Within r²SCAN, La4ZnCd2HgSi4 (space group C2) (at 1.5 GPa) is found to have a lattice parameter a of 6.159 Å, a lattice parameter b of 15.18 Å, a unit-cell parameter c of 6.156 Å, a mass per unit volume of 6.687 g/cm3, an average nearest-neighbor distance of 2.742 Å and a shortest Si–X distance (X in the first shell) of 2.390 Å.

PdCu<sub>2</sub>Sn<sub>4</sub> (space group #166) was studied in PET-OMat-S (machine-learned potential), where its lowest optical phonon frequency at Γ (imaginary shown as negative) equals 55.77 1/cm.

TaRuPt<sub>4</sub> (space group #216) was studied in r²SCAN, where its ΔE<sub>f</sub> equals -0.05 eV per atom.

Measurements on VPt (P4/mmm) find a volume of 14.08 Å³/atom (diffraction). VPt (space group #129) was studied in LDA, where its average volume per atom equals 13.9 A^3/atom.

Within HSE, Sc<sub>6</sub>HfZrO<sub>2</sub> (space group #8) is found to have a theoretical E<sub>gap</sub> of 0.00 eV.

Within GGA-PBEsol, PdNiSn (space group #129) is found to have a ΔE<sub>f</sub> of -0.35 eV per atom.

BrI (space group #63) (unrelaxed symmetry: Cmcm) was studied in DD-RSH-CAM, where its theoretical lowest direct band-gap energy E<sub>dir</sub> equals 2.253 eV.

Within PET-OMat-S (machine-learned potential), Lu2Co3NiSi4 (space group I212121) is found to have a bulk modulus B<sub>0</sub> of 146 GPa.

Within optPBE-vdW, TiSb<sub>3</sub>P (space group #6) ([010] axis strained uniaxially by +2%) is found to have an average volume per atom of 25.3 A^3/atom.

Within HSE, MgY<sub>3</sub>Sn<sub>2</sub> (space group #123) is found to have an electronic DOS in a window of about ±0.2 eV centered on the Fermi energy of 0.500 states/eV per atom.

In<sub>3</sub>Ga<sub>2</sub>P<sub>3</sub>Sb<sub>2</sub> (space group #44) was studied in GGA-PBEsol, where its theoretical E<sub>gap</sub> equals 0.00 eV.

Within GGA-PBEsol, Zn3Al3Si2TaO14 (space group P321) is found to have a lowest optical phonon frequency at Γ (imaginary shown as negative) of -108.2 1/cm, a ⟨ε<sub>∞</sub>⟩ of 3.796, a polarization-averaged long-wavelength refractive index of 1.948 and a birefringence (n<sub>e</sub> − n<sub>o</sub>) of 0.038.

Within HSE, BaTaCoO<sub>6</sub> (space group #149) (UUD spin structure) is found to have a largest single-site spin moment (m<sub>max</sub>) of 1.804 Bohr magnetons.

Within GGA-PBEsol, Ba<sub>6</sub>MoWO<sub>12</sub> (space group #148) ((10-10) plane strained biaxially by +2%, remaining dimensions unchanged) (remark: doubtful) is found to have a harmonic average of the effective mass of holes over crystal directions of 4.545 mₑ.

Measurements on unstrained C10H6Se2 (P-1) find a volume of 12.25 Å³/atom (298 K, diffraction). Within rVV10, C10H6Se2 (space group P-1) (-1% biaxial strain in the (001) plane) is found to have an average volume per atom of 11.4 A^3/atom.

Within GGA-PBEsol, Fe<sub>3</sub>PtPdNi<sub>7</sub> (space group #47) is found to have an electronic DOS in a window of about ±0.4 eV centered on the Fermi energy of 0.959 states/eV per atom, a spin polarization near the Fermi level of -60.76 % and a largest single-site spin moment (m<sub>max</sub>) of 2.932 Bohr magnetons.

Within AM05, NiTa<sub>2</sub>Ge<sub>2</sub> (space group #12) is found to have an electronic DOS in a window of about ±0.2 eV centered on the Fermi energy of 0.255 states/eV per atom.

Within GGA-PBEsol, Ag5Pt4Ni (space group Pmmm) is found to have a polycrystalline longitudinal elastic wave velocity v<sub>l</sub> of 3.941 km/s, a polycrystalline shear wave velocity of 1.561 km/s and a Debye characteristic temperature from elastic data of 212.0 K.

Within HSEsol, Mn<sub>3</sub>IrRhS<sub>8</sub> (space group #8) (at 4 GPa) is found to have an average volume per atom of 17.4 A^3/atom.

La<sub>3</sub>Ag<sub>3</sub>Bi<sub>4</sub> (space group #220) was studied in MACE-MPA-0 (machine-learned potential), where its polycrystalline longitudinal elastic wave velocity v<sub>l</sub> equals 3.167 km/s, its polycrystalline shear wave velocity equals 1.767 km/s and its Debye characteristic temperature from elastic data equals 192.2 K.

La<sub>2</sub>Bi (space group #139) (at the lattice parameters of La<sub>2</sub>Sb) was studied in r²SCAN, where its electronic DOS in a window of about ±0.2 eV centered on the Fermi energy equals 1.230 states/eV per atom.

TiAg (space group #166) was studied in PBEsol+DMFT, where its theoretical E<sub>gap</sub> equals 0.00 eV.

In<sub>3</sub>Ga<sub>2</sub>N<sub>3</sub>Sb<sub>2</sub> (space group #44) was studied in r²SCAN, where its average volume per atom equals 20.0 A^3/atom.

Within GGA-PBEsol, HfTi<sub>7</sub>S<sub>8</sub> (space group #187) is found to have a theoretical E<sub>gap</sub> of 0.00 eV.

PdCu<sub>2</sub>Ag (space group #123) was studied in PET-OMat-S (machine-learned potential) (remark: without LO-TO splitting), where its maximum zone-center phonon frequency (no LO-TO splitting) equals 213 1/cm.

Within HSE, calcium dioxide (CaO<sub>2</sub>) (space group #205) (remark: doubtful) is found to have an electron band mass of 2.59 mₑ.

Within r²SCAN, Hf2Ti2NbN5 (space group R-3m) (+2.4% biaxial strain in the (0001) plane) is found to have a lattice parameter a of 3.191 Å, a unit-cell parameter c of 37.26 Å, a mass per unit volume of 9.335 g/cm3, an average nearest-neighbor distance of 2.202 Å, a shortest N–X distance (X in the first shell) of 2.146 Å and a d<sub>max</sub> from N to its first coordination shell of 2.272 Å.

TlPbBr<sub>3</sub> (space group #221) was studied in HSE, where its theoretical E<sub>gap</sub> equals 2.25 eV.

Within Hartree-Fock, Au<sub>2</sub>ZnSiSe<sub>4</sub> (space group #31) ([001] axis strained uniaxially by -2%) is found to have a theoretical lowest direct band-gap energy E<sub>dir</sub> of 7.772 eV.

Within rev-vdW-DF2, In<sub>2</sub>B<sub>2</sub>N<sub>3</sub>As (space group #156) (remark: doubtful) is found to have an electronic DOS in a window of about ±0.2 eV centered on the Fermi energy of 0.430 states/eV per atom.

Experimentally, C28H16N2 (C2/c) at ambient pressure has a volume of 10.38 Å³/atom (190 K, diffraction). Within PET-MAD-S 1.6+D3(BJ) (machine-learned potential), C<sub>28</sub>H<sub>16</sub>N<sub>2</sub> (space group #15) (at 6 GPa) is found to have an average volume per atom of 8.0 A^3/atom.

C4N4O4Sn (space group P21/c) was studied in HSE06+D3(BJ), where its theoretical lowest direct band-gap energy E<sub>dir</sub> equals 5.698 eV.